{"formula": "Co3RuNi2Ga6", "sg": "I4mm", "xc": "PET-OMat-S (machine-learned potential)", "volume per atom [Å^3/atom]": 12.5}
{"formula": "Ag2HgSiSe4", "sg": "I-42m", "xc": "PET-MAD-S 1.6 (machine-learned potential)", "volume per atom [Å^3/atom]": 25.9}
{"formula": "BaSrCdAs2", "sg": "Cmc2_1", "xc": "r2SCAN", "volume per atom [Å^3/atom]": 30.6}
{"formula": "CdAs2", "sg": "I4_122", "xc": "PBEsol", "volume per atom [Å^3/atom]": 24.7}
{"formula": "La2Co2Pb3GeSi2", "sg": "C2", "xc": "PBEsol", "volume per atom [Å^3/atom]": 21.1}
{"formula": "InGaP2", "sg": "Cm", "xc": "PET-MAD-S 1.6 (machine-learned potential)", "volume per atom [Å^3/atom]": 22.9}
{"formula": "Ti4SiN2", "sg": "Cmcm", "xc": "HSE06", "volume per atom [Å^3/atom]": 11.9}
{"formula": "Co3PdNi", "sg": "Cmcm", "xc": "MACE-MPA-0 (machine-learned potential)", "volume per atom [Å^3/atom]": 12.0}
{"formula": "NbPt3", "sg": "Pmmn", "xc": "r2SCAN+SOC", "volume per atom [Å^3/atom]": 15.6, "experiment": "NbPt3 (P21/m): volume = 15.35 Å³/atom (diffraction)"}
{"formula": "Y3GaCu4O8", "sg": "C2/m", "xc": "SevenNet-l3i5 (machine-learned potential)", "volume per atom [Å^3/atom]": 14.6}
{"formula": "Ga2Si2O7", "sg": "C2/m", "xc": "r2SCAN+D4", "volume per atom [Å^3/atom]": 10.3}
{"formula": "TiPdSi", "sg": "Pnma", "xc": "r2SCAN+D3(BJ)", "volume per atom [Å^3/atom]": 14.4}
{"formula": "Ba2Cu2TeSe2", "sg": "P-1", "xc": "PET-OMat-S+D3(BJ) (machine-learned potential)", "volume per atom [Å^3/atom]": 27.5}
{"formula": "Cs2AgFeCl6 double perovskite", "xc": "r2SCAN", "remark": "not the ground state", "volume per atom [Å^3/atom]": 27.2}
{"formula": "Pt7Zn2", "sg": "P-31m", "xc": "HSEsol", "volume per atom [Å^3/atom]": 14.4}
{"formula": "Ag7Au2Cu", "sg": "Pm", "xc": "r2SCAN", "volume per atom [Å^3/atom]": 16.8}
{"formula": "Pd2AuSn4", "sg": "C2/m", "xc": "PET-OMat-S (machine-learned potential)", "volume per atom [Å^3/atom]": 22.8}
{"formula": "Ru3RhAl4", "sg": "Fmmm", "xc": "PBEsol", "volume per atom [Å^3/atom]": 13.1}
{"formula": "InGa3Se3S", "sg": "Pm", "xc": "rVV10", "volume per atom [Å^3/atom]": 26.1}
{"formula": "CsRb2K2LiBi2", "sg": "R-3m", "xc": "r2SCAN", "volume per atom [Å^3/atom]": 42.7}
{"formula": "TaMo5", "sg": "C2/m", "xc": "HSE06", "volume per atom [Å^3/atom]": 15.8}
{"formula": "NaCl-type AmP", "xc": "r2SCAN", "volume per atom [Å^3/atom]": 24.1, "experiment": "volume = 23.29 Å³/atom (diffraction)"}
{"formula": "Nb2IrPdSi2", "sg": "Pmc2_1", "xc": "PBEsol", "volume per atom [Å^3/atom]": 14.7}
{"formula": "YPt2Al", "sg": "P6_3/mmc", "xc": "PBEsol", "volume per atom [Å^3/atom]": 18.2}